{"formula": "NiAsSe", "sg": "P213", "xc": "Meep, on r2SCAN+rVV10", "wire-grid extinction ratio at 248 nm [dB]": 27.2, "wire-grid transmittance at 248 nm [%]": 46}
{"formula": "Zr4InC2", "sg": "Cmcm", "xc": "first-order quasi-harmonic phonons in HSE06 (with r2SCAN's k-mesh correction)", "volume at 300 K with vibrations by HSE06 [Å³ per atom]": 17.37, "share of the positive part of the expansion at 300 K that modes with a negative Grüneisen parameter cancel, by HSE06 [%]": 0.00}
{"formula": "In4LaNi", "sg": "Cmcm", "xc": "r²SCAN", "formation energy [eV/atom]": -0.49}
{"formula": "LiZn3Ga", "sg": "Cmcm", "xc": "r²SCAN", "volume [Å³/atom]": 15.1}
{"formula": "Be3Se4Zn", "sg": "P-43m", "xc": "strained cells' levels (r2SCAN, without spin-orbit coupling)", "electrons' deformation potential [eV]": 2.4}
{"formula": "S6Ti3V", "sg": "R-3", "xc": "r²SCAN", "volume [Å³/atom]": 17.8}
{"formula": "Bi2SnTe4", "sg": "R-3m", "case": "temperature: 600, bands: hse06, doping: 20", "xc": "r2SCAN's bands fitted to HSE06's (with spin-orbit coupling)", "band gap of the bands used, in HSE06 with spin-orbit coupling, negative for an overlap [eV]": 0.06}
{"formula": "h-InO3Y", "xc": "r2SCANh", "remark": "without LO-TO splitting", "highest zone-center phonon [cm-1]": 652, "experiment": "highest zone-centre phonon = 611 cm⁻¹ (powder, 295 K, Raman)"}
{"formula": "HgMg2Se5Zn2", "sg": "I-4m2", "xc": "r2SCANh", "remark": "without LO-TO splitting", "highest zone-center phonon [cm-1]": 336}
{"formula": "Pd3Zn10", "sg": "Cm", "xc": "r²SCAN", "bulk modulus [GPa]": 122}
{"formula": "Sc2O", "sg": "P-3m1", "case": "(0001) surface", "xc": "r²SCAN", "surface energy [J/m2]": 1.41}
{"formula": "Cu3GaTe4", "sg": "I-42m", "case": "temperature: 300, grain: 20", "xc": "r2SCAN+rVV10", "remark": "without scattering by electrons; metallic, and in good metals electrons carry most of the heat; the lattice part leaves out scattering by electrons, so may be too high", "lattice thermal conductivity in its best direction at 300 K by the Boltzmann equation in r2SCAN [W/(m K)]": 12.70, "mean lattice thermal conductivity with one isotope of each element at 300 K by the Boltzmann equation in r2SCAN [W/(m K)]": 12.83, "lattice thermal conductivity along a at 300 K by the Boltzmann equation in r2SCAN [W/(m K)]": 12.70, "lattice thermal conductivity along b at 300 K by the Boltzmann equation in r2SCAN [W/(m K)]": 12.70, "lattice thermal conductivity along c at 300 K by the Boltzmann equation in r2SCAN [W/(m K)]": 12.33}
{"formula": "CoO6Si2Zn", "sg": "C2/c", "xc": "r2SCAN+U", "remark": "without LO-TO splitting", "highest zone-center phonon [cm-1]": 1062}
{"formula": "GaPSc2", "sg": "Cmcm", "case": "temperature: 300, mass of: Ga, mass: 38.0", "xc": "Boltzmann equation in the hybrid HSE06, with Ga's mass set to 38", "mean width of the phonons, as a share of their frequency, at 300 K by the Boltzmann equation in HSE06, with one element's mass changed [%]": 0.70, "share of the lattice thermal conductivity that is tunnelling between modes at 300 K by the Boltzmann equation in HSE06, with one element's mass changed [%]": 2.00, "share of the heat-carrying phonons' scattering that is by four-phonon collisions at 300 K by the Boltzmann equation in HSE06, with one element's mass changed [%]": 9.0, "free path beyond which half of the heat is carried at 300 K by the Boltzmann equation in HSE06, with one element's mass changed [nm]": 22.8}
{"formula": "B2Co13Pr3(20-21) slab", "sg": "P6/mmm", "xc": "r²SCAN", "surface energy [J/m2]": 1.84}
{"formula": "CdMg2Se5Zn2", "sg": "C2", "case": "temperature: 900, bands: hse06, carriers: electrons, doping: 19", "xc": "AMSET without the carriers' screening of phonons (r2SCAN's bands fitted to HSE06's, with spin-orbit coupling)", "Seebeck coefficient with 10¹⁹ electrons per cm³ at 900 K by AMSET [μV/K]": -222, "peak power factor with electrons at 900 K by AMSET [μW/(cm K²)]": 4.2, "peak power factor with electrons at 900 K by AMSET along the best axis [μW/(cm K²)]": 4.3, "ratio of the best axis's peak power factor with electrons at 900 K by AMSET to the worst axis's at that doping": 1.0, "peak figure of merit with electrons at 900 K for an assumed lattice": 0.30}